Calculated properties

crystal, space group, case, functional, result, expt.
Hf2TiTaN, P4/mmm, "Nb substituting for Hf, 1 in 12", r2SCAN, unit-cell edge length a 4.470 Å; c lattice constant 4.092 Å; mean distance between the dopant and its 2 nearest neighbours 2.233 Å; relative change in volume per atom -0.648 %, -
WPd12In3, P4/mmm, -, r2SCAN, unit-cell edge length a 3.957 Å; c lattice constant 16.04 Å, -
CdZn5Te6, R3, "aluminum at the zinc position (site 3 of 3), 1 in 20", r2SCAN, unit-cell edge length a 7.588 Å; c lattice constant 21.55 Å; mean distance between the dopant and its 4 nearest neighbours 2.661 Å; relative change in volume per atom 0.826 %, -
TiGe3O8, Pmmm, "antimony at the germanium position (site 2 of 3), 1 in 9", r2SCAN, unit-cell edge length a 2.905 Å; b-axis lattice constant 6.363 Å; c lattice constant 6.379 Å; mean distance between the dopant and its 6 nearest neighbours 1.970 Å; relative change in volume per atom 2.276 %, -
Mg7In2Ga, P3m1, -, r2SCAN, unit-cell edge length a 4.808 Å; c lattice constant 11.62 Å, -
SnPSe3, P2_1/c, -, r2SCAN, unit-cell edge length a 7.205 Å; b-axis lattice constant 7.732 Å; c lattice constant 12.14 Å, "a = 6.81, b = 7.679, c = 11.706 Å (diffraction structure determination, on the paper's own axes)"
ZnSnBi2, I-42d, "indium at the tin position, 1 in 8", r2SCAN, unit-cell edge length a 6.492 Å; c lattice constant 13.13 Å; mean distance between the dopant and its 4 nearest neighbours 2.905 Å; relative change in volume per atom -0.377 %, -
Ru6Al5P, C2/m, -, r2SCAN, unit-cell edge length a 7.262 Å; b-axis lattice constant 12.55 Å; c lattice constant 4.184 Å, -
cubic BAs, F-43m, -, HSE06, unit-cell edge length a 4.770 Å; crystal density 5.246 g/cm³; average nearest-neighbour interatomic distance 2.066 Å; mean nearest-neighbour (NN) distance of arsenic for a coordination number of 4 2.066 Å, "a = 4.777 Å, density 5.22 g/cm³ (zincblende, 300 K)"
La2Rh3Ge, P63/mmc, -, r2SCAN, unit-cell edge length a 5.681 Å; c lattice constant 8.162 Å, -
Ru2Ni3Cu2, R-3m, "gold at the nickel position (next to 12 Ni), 16.7% Au", PBEsol, unit-cell edge length a 2.619 Å; c lattice constant 43.39 Å; mean distance between the dopant and its 12 nearest neighbours 2.656 Å; relative change in volume per atom 4.136 %, -
Pd2AgSn, P4/mmm, -, PBEsol, unit-cell edge length a 4.159 Å; c lattice constant 3.779 Å, -
cubic pyrochlore Ca2Nb2O7, -, "bismuth at the calcium position, 1 in 8", r2SCAN, unit-cell edge length a 10.46 Å; mean distance between the dopant and its 2 nearest neighbours 2.274 Å; relative change in volume per atom 0.601 %, -
CaSnO3, R-3, "copper at the calcium position, 1 in 8", r2SCAN, unit-cell edge length a 5.476 Å; c lattice constant 15.18 Å; mean distance between the dopant and its 6 nearest neighbours 2.265 Å; relative change in volume per atom -1.744 %, -
Ti2Si3C5, Imm2, "germanium at the carbon position (next to 4 Si), 1 in 25", r2SCAN, unit-cell edge length a 3.191 Å; b-axis lattice constant 16.29 Å; c lattice constant 4.519 Å; mean distance between the dopant and its 4 nearest neighbours 2.266 Å; relative change in volume per atom 3.081 %, -
AgCu2PS4, Pmn2_1, "iridium at the silver position, 1 in 4", HSE06, unit-cell edge length a 7.539 Å; b-axis lattice constant 6.279 Å; c lattice constant 6.255 Å; mean distance between the dopant and its 4 nearest neighbours 2.384 Å; relative change in volume per atom -2.075 %, -
HfGeO4, C2/c, "indium at the hafnium position, 1 in 4", r2SCAN, unit-cell edge length a 6.876 Å; b-axis lattice constant 10.61 Å; c lattice constant 4.865 Å; mean distance between the dopant and its 8 nearest neighbours 2.265 Å; relative change in volume per atom 1.847 %, -
Ba2AuS3, C2/m, "bismuth at the gold position, 1 in 5", PBEsol, unit-cell edge length a 6.526 Å; b-axis lattice constant 15.63 Å; c lattice constant 4.226 Å; mean distance between the dopant and its 4 nearest neighbours 2.687 Å; relative change in volume per atom 1.363 %, -
YNiAl2, Cmmm, -, r2SCAN, unit-cell edge length a 4.177 Å; b-axis lattice constant 17.62 Å; c lattice constant 3.995 Å; crystal density 4.553 g/cm³; average nearest-neighbour interatomic distance 2.565 Å; shortest interatomic distance 2.359 Å, -
Mg8YAg4, C2/m, "Zn substituting for Mg (12-fold site), 1 in 16", r2SCAN, unit-cell edge length a 11.17 Å; b-axis lattice constant 9.677 Å; c lattice constant 5.606 Å; mean distance between the dopant and its 12 nearest neighbours 2.996 Å; relative change in volume per atom -1.594 %, -
post-perovskite MgGeO3, Cmcm, "Te substituting for Ge, 1 in 6", HSE06, unit-cell edge length a 2.883 Å; b-axis lattice constant 9.536 Å; c lattice constant 7.116 Å; mean distance between the dopant and its 6 nearest neighbours 2.135 Å; relative change in volume per atom 7.874 %, -
PbZr3O7, P2_1/m, "phosphorus at the oxygen position (site 6 of 7), 1 in 28", r2SCAN, unit-cell edge length a 7.114 Å; b-axis lattice constant 4.106 Å; c lattice constant 11.54 Å; mean distance between the dopant and its 4 nearest neighbours 2.560 Å; relative change in volume per atom 2.679 %, -
stannite Cu2CdSnS4, I-42m, "calcium at the copper position, 25% Ca", r2SCAN, unit-cell edge length a 5.710 Å; c lattice constant 11.36 Å; mean distance between the dopant and its 4 nearest neighbours 2.678 Å; relative change in volume per atom 9.167 %, -
NaSnBr3, -, two-dimensional structure, r2SCAN, unit-cell edge length a 4.279 Å; b-axis lattice constant 7.429 Å; distance between the outermost atomic planes 7.161 Å, -